As measured, Ni3P (I-4) has a density of 7.66 g/cm³ (X-ray). Calculations on Ni3P [P6322] with GGA-PBEsol yield a crystal density of 7.223 g/cc, an average nearest-neighbor distance of 2.136 angstrom, an a of 5.206 angstrom, a lattice constant c of 4.056 angstrom and an average nearest-neighbor distance at the 6-coordinate P site of 2.136 angstrom. Measurements on Bi (arsenic structure, R-3m) find a density of 9.75 g/cm³. With GGA-PBEsol, we obtain for Bi [Im-3m] a crystal density of 11.50 g/cc, an average nearest-neighbor distance of 3.397 angstrom, an a of 3.922 angstrom and a minimum distance from Bi to any other atom of 3.397 angstrom. With GGA-PBEsol, we obtain for Zr3Hf [Pm-3m] a crystal density of 8.506 g/cc, an average nearest-neighbor distance of 3.148 angstrom, an a of 4.453 angstrom and an average nearest-neighbor distance at the 12-coordinate Hf site of 3.148 angstrom. Experimentally, MgS (NaCl type, Fm-3m) has a density of 2.66 g/cm³. Calculations on MgS [P63mc] with GGA-PBEsol yield a crystal density of 2.078 g/cc, an average nearest-neighbor distance of 2.444 angstrom, an a of 4.008 angstrom, a lattice constant c of 12.96 angstrom and an average nearest-neighbor distance at the 4-coordinate Mg site of 2.446 angstrom. Measurements on LuRu2Si2 (I4/mmm) find a = 4.131, c = 9.411 Å (diffraction). Calculations on LuRu2Si2 [I4/mmm] with GGA-PBEsol yield a crystal density of 9.046 g/cc, an average nearest-neighbor distance of 2.504 angstrom, an a of 4.114 angstrom, a lattice constant c of 9.398 angstrom and an average nearest-neighbor distance at the 18-coordinate Lu site of 3.176 angstrom. Calculations on ordered GaP₀.₅Sb₀.₅ [P3m1] with GGA-PBEsol yield a crystal density of 5.018 g/cc, an average nearest-neighbor distance of 2.435 angstrom, an a of 4.069 angstrom, a lattice constant c of 6.742 angstrom and an average nearest-neighbor distance at the 4-coordinate Sb site of 2.587 angstrom. With GGA-PBEsol, we obtain for YZrB₄ [Pmmm] a crystal density of 5.670 g/cc, an average nearest-neighbor distance of 2.080 angstrom, a mean nearest-neighbour (NN) distance of yttrium for a coordination number of 12 of 2.624 angstrom and a mean nearest-neighbour (NN) distance of zirconium for a coordination number of 12 of 2.584 angstrom. With GGA-PBEsol, we obtain for CoPtIrAl₃ [P4mm] a crystal density of 11.20 g/cc, an average nearest-neighbor distance of 2.539 angstrom, an a of 2.860 angstrom, a lattice constant c of 9.561 angstrom and an average nearest-neighbor distance at the 8-coordinate Ir site of 2.581 angstrom. Calculations on InBPSb [P3m1] with GGA-PBEsol yield a crystal density of 5.383 g/cc, an average nearest-neighbor distance of 2.198 angstrom, an a of 3.877 angstrom, a lattice constant c of 6.598 angstrom and an average nearest-neighbor distance at the 3-coordinate In site of 2.484 angstrom. Experiment gives unstrained YS (cubic, Fm-3m) a density of 4.92 g/cm³. With GGA-PBEsol, we obtain for rock-salt YS (-0.8% biaxial strain parallel to (001)) a crystal density of 5.013 g/cc, an average nearest-neighbor distance of 2.707 angstrom, a shortest S–neighbor distance in the first coordination shell of 2.707 angstrom, a d_max from S to its first coordination shell of 2.733 angstrom and a strain perpendicular to the (001) plane of 0.143 %. Experiment gives unstrained AlAs (cubic, F-43m) a density of 3.76 g/cm³ (300 K). With GGA-PBEsol, we obtain for AlAs (+3% uniaxial deformation along [001]) a crystal density of 3.657 g/cc, an average nearest-neighbor distance of 2.469 angstrom, a shortest As–neighbor distance in the first coordination shell of 2.469 angstrom, a d_max from As to its first coordination shell of 2.469 angstrom and an average lateral strain of -0.957 %. Calculations on zinc-blende Si₀.₅Ge₀.₅ (-2.4% biaxial strain parallel to (001)) with GGA-PBEsol yield a crystal density of 4.018 g/cc, an average nearest-neighbor distance of 2.383 angstrom, a shortest Si–neighbor distance in the first coordination shell of 2.383 angstrom, a d_max from Si to its first coordination shell of 2.383 angstrom and a strain perpendicular to the (001) plane of 1.850 %. With r2SCAN meta-GGA, we obtain for ordered Al₀.₅In₀.₅ [P4/mmm] a crystal density of 5.531 g/cc, an average nearest-neighbor distance of 3.035 angstrom, a mean nearest-neighbour (NN) distance of indium for a coordination number of 12 of 3.114 angstrom and a mean nearest-neighbour (NN) distance of aluminum for a coordination number of 12 of 3.114 angstrom. Calculations on L12 LaPd3 [Pm-3m] (-3.6% biaxial strain in the (001) plane) with GGA-PBEsol yield a crystal density of 11.02 g/cc, an average nearest-neighbor distance of 2.829 angstrom, a shortest Pd–neighbor distance in the first coordination shell of 2.829 angstrom, a d_max from Pd to its first coordination shell of 2.941 angstrom and a strain perpendicular to the (001) plane of 3.850 %. Experiment gives C (Fd-3m) a density of 3.52 g/cm³ (diamond, 300 K) and a = 3.567 Å (diamond, 298 K, recovered after high-pressure laser heating, powder XRD). Calculations on diamond (C) with rev-vdW-DF2 yield a crystal density of 3.500 g/cc, an average nearest-neighbor distance of 1.547 angstrom, an a of 3.572 angstrom and a minimum distance from C to any other atom of 1.547 angstrom. When Zr2Ir (I4/mcm) is measured, a = 6.51 Å (polycrystal, powder X-ray diffraction). With GGA-PBEsol, we obtain for Zr₂Ir [I4/mcm] a crystal density of 10.54 g/cc, an average nearest-neighbor distance of 2.785 angstrom, an a of 6.463 angstrom, a lattice constant c of 5.650 angstrom and an average nearest-neighbor distance at the 10-coordinate Ir site of 2.793 angstrom. With GGA-PBEsol, we obtain for HfBe₇ [P6̄m2] a crystal density of 4.768 g/cc, an average nearest-neighbor distance of 2.288 angstrom, an a of 5.139 angstrom, a lattice constant c of 3.678 angstrom, a mean nearest-neighbour (NN) distance of beryllium for a coordination number of 12 of 2.461 angstrom and a mean nearest-neighbour (NN) distance of hafnium for a coordination number of 12 of 2.540 angstrom. As measured, HgAl2S4 (I-4) has a density of 4.11 g/cm³ (tetragonal, chalcopyrite type, X-ray density) and a = 5.488, c = 10.26 Å. With GGA-PBEsol, we obtain for defect chalcopyrite HgAl₂S₄ a crystal density of 4.104 g/cc, an average nearest-neighbor distance of 2.304 angstrom, an a of 5.508 angstrom, a lattice constant c of 10.21 angstrom and an average nearest-neighbor distance at the 4-coordinate Hg site of 2.543 angstrom. With GGA-PBEsol, we obtain for IrRhAg2 [P3m1] a crystal density of 14.04 g/cc, an average nearest-neighbor distance of 2.683 angstrom, an a of 2.746 angstrom, a lattice constant c of 9.249 angstrom and an average distance from the Ag site to its first coordination shell of 2.799 angstrom. Calculations on B2 MgY (+0.8% uniaxial deformation along [110]) with GGA-PBEsol yield a crystal density of 3.529 g/cc, an average nearest-neighbor distance of 3.253 angstrom, a shortest Mg–neighbor distance in the first coordination shell of 3.253 angstrom, a d_max from Mg to its first coordination shell of 3.265 angstrom and an average lateral strain of -0.215 %. As measured, TiGa3 (I4/mmm) has a = 3.795, c = 8.748 Å (diffraction). Calculations on D022-TiGa₃ with GGA-PBEsol yield a crystal density of 7.014 g/cc, an average nearest-neighbor distance of 2.648 angstrom, an a of 3.745 angstrom, a lattice constant c of 8.677 angstrom and an average nearest-neighbor distance at the 12-coordinate Ga site of 2.793 angstrom. In experiments on YPt3 (Pm-3m), a = 4.069 Å (diffraction). With GGA-PBEsol, we obtain for L12 YPt₃ [Pm3̄m] a crystal density of 16.68 g/cc, an average nearest-neighbor distance of 2.874 angstrom, an a of 4.064 angstrom and an average nearest-neighbor distance at the 12-coordinate Pt site of 2.874 angstrom. In the lab, SrZn2As2 (P-3m1) shows a = 4.223, c = 7.268 Å (powder X-ray diffraction). Calculations on SrZn₂As₂ [P3̄m1] with GGA-PBEsol yield a crystal density of 5.588 g/cc, an average nearest-neighbor distance of 2.641 angstrom, an a of 4.191 angstrom, a lattice constant c of 7.194 angstrom and an average nearest-neighbor distance at the 4-coordinate As site of 2.539 angstrom. In the lab, LuTl3 (Pm-3m) shows a = 4.653 Å (diffraction). With GGA-PBEsol, we obtain for LuTl3 [Pm-3m] a crystal density of 13.07 g/cc, an average nearest-neighbor distance of 3.284 angstrom, an a of 4.644 angstrom and an average nearest-neighbor distance at the 12-coordinate Lu site of 3.284 angstrom.